Computed values

- B19 PtMo, -0.8% biaxial strain in the (010) plane: DFT (PBEsol) average volume per atom 14.7 Å3/atom
- CoRu<sub>4</sub>Mo (R3): hybrid DFT (HSE06) electronic DOS in a window of about ±0.2 eV centered on the Fermi energy 0.894 states/eV per atom, Hill shear modulus 141.9 GPa, Hill Young's modulus E<sub>H</sub> 368.2 GPa, elastic constant C<sub>11</sub> 542.2 GPa, elastic constant C<sub>12</sub> 233.2 GPa, elastic constant C<sub>13</sub> 214.6 GPa
- Zr2Ir (I4/mcm): hybrid DFT (HSE06) calculated VBM–CBM gap 0.00 eV; vs measured: band gap 0 eV (a metal, no gap)
- ordered W<sub>0.5</sub>Mo<sub>0.5</sub>Ru (P4/mmm): DFT (PBEsol) average volume per atom 14.5 Å3/atom
- MoK<sub>2</sub>F<sub>5</sub> (P4/mmm): DFT-LDA (remark: not the ground state; without LO-TO splitting) maximum zone-center phonon frequency (no LO-TO splitting) 649 cm^-1
- KRb3AuICl2 (Pm): DFT (PBEsol) average volume per atom 38.4 Å3/atom
- lithium aluminate (P3m1): PET-OMAD-S (machine-learned potential) mean κ<sub>lat</sub> (T = 300 K) 26.28 W/m-K, κ<sub>L</sub> (⊥ c, 300 K) 31.34 W/m-K, lattice thermal conductivity in the c direction at 300 K 16.16 W/m-K, orientation-averaged phonon thermal conductivity at 300 K for isotopically pure material 27.05 W/m-K; vs measured: LiAlO2 (P41212): thermal conductivity 13.5 W/(m K) (300 K, experimental value quoted from Ortiz et al.)
- K2NiF4-type rubidium tetrafluorozincate (I4/mmm): vdW-DF2 E<sub>form</sub> -2.98 eV per atom